Computed values

- Cu$_{4}$AuLa (space group F$\bar{4}$3m, No. 216): PET-OMat-S (machine-learned potential) formation energy -0.27 eV/atom
- Cs2BaSrF6 (space group Fm-3m): PBEsol mean electronic relative permittivity 2.271, long-wavelength refractive index (mean over directions) 1.507, birefringence (extraordinary less ordinary index) 0.000
- RuMn$_{2}$Cr (space group Fm$\bar{3}$m, No. 225), constrained to the CrMn$_{2}$Ni lattice: AM05 (remark: doubtful: a control may not isolate what it is meant to, or may not be quite as described) net magnetic moment 1.00 μB/atom
- AlBa$_{3}$O$_{4}$F (space group I4/mcm, No. 140): HSE06 (remark: doubtful: it includes the strain energy of another functional's geometry) formation energy -3.08 eV/atom
- VReB$_{2}$ (space group Amm2, No. 38): HSE06 volume 9.3 Å³/atom
- ZrMgN$_{2}$ (space group Pnma, No. 62): HSE06 theoretical band gap 2.43 eV
- ZnBeSeTe (space group R3m, No. 160): PBEsol volume 22.2 Å³/atom
- B$_{2}$AsP (space group Cm, No. 8): r2SCAN density 4.189 g/cm³, mean distance to the nearest neighbour 1.987 Å, lattice constant a 12.26 Å, lattice constant b 3.277 Å, lattice constant c 5.678 Å, β of the conventional cell 117.5 °
- tetragonal zircon bismuth vanadate, (001) biaxial strain, ε = +2.25%: PBEsol (remark: without LO-TO splitting) highest zone-center phonon frequency 844 cm-1; vs measured: unstrained BiVO4 (I41/amd): highest zone-centre phonon = 858 cm⁻¹ (Raman)
- ordered In$_{0.8}$Al$_{0.2}$P$_{0.2}$Sb$_{0.8}$ (space group R3m, No. 160): SevenNet-l3i5 (machine-learned potential) lowest optical phonon at the zone centre (negative if imaginary) 22.41 cm⁻¹
- SnCdGeO$_{2}$Br$_{2}$ (space group Cm, No. 8): HLE17 hole mass (harmonic mean over directions) 1.726 m_e
- Al$_{2}$Cs$_{2}$N$_{2}$S (space group C2/m, No. 12): PBEsol0 theoretical smallest direct gap 3.103 eV
- KCs$_{2}$OCl (space group P4/mmm, No. 123): PBEsol mean electron effective mass 0.38 m_e
- tetragonal silicon disulfide (space group I$\bar{4}$2d, No. 122), (110) biaxial strain, ε = -1.6%: r2SCAN lattice constant a 5.541 Å, lattice constant c 8.555 Å, density 2.333 g/cm³, mean distance to the nearest neighbour 2.131 Å, shortest distance from S to its first shell of neighbours 2.131 Å, longest distance from S to its first shell of neighbours 2.134 Å; vs measured: unstrained SiS2 (I-42d): a = 5.42, c = 8.718 Å (X-ray diffraction); unstrained SiS2 (orthorhombic, Ibam): density = 2.02 g/cm³
- rhombohedral lanthanum ferrite: r2SCAN lattice constant a 5.611 Å, lattice constant c 13.44 Å, density 6.600 g/cm³, mean distance to the nearest neighbour 2.088 Å; vs measured: LaFeO3 (orthorhombic perovskite, Pbnm, Pnma): density = 6.705 g/cm³ (powder, XRD Rietveld refinement)
- Al (aluminum) (space group Cmcm, No. 63): MS1 density of states within about 0.2 eV of the Fermi level 0.360 states/eV per atom, mean Fermi velocity 13.19 10⁵ m/s